Computed values

Task: estimate the r2SCAN+rVV10 result for Sc$_{4}$NiTe (scandium nickel telluride) (#62).
Answer: shear modulus of elasticity 37 GPa and Young's modulus 95 GPa

Task: estimate the r²SCAN result for the (11$\bar{3}$) face of Y$_{2}$CoMnO$_{6}$ (yttrium cobalt manganese oxide) (#14).
Answer: *CH$_{3}$ adsorption energy ΔE from r2SCAN -0.29 eV

Q: What does r2SCAN+rVV10 give for barium metavanadate (#21)?
A: The E$_{f}$ is -2.88 eV/atom.
Experiment gives it a formation enthalpy of -2280 kJ/mol (298 K, thermochemical tables).

Q: What does r²SCAN give for Nb$_{7}$Rh intermetallic (#166)?
A: The volume per atom is 17.4 Å3/atom.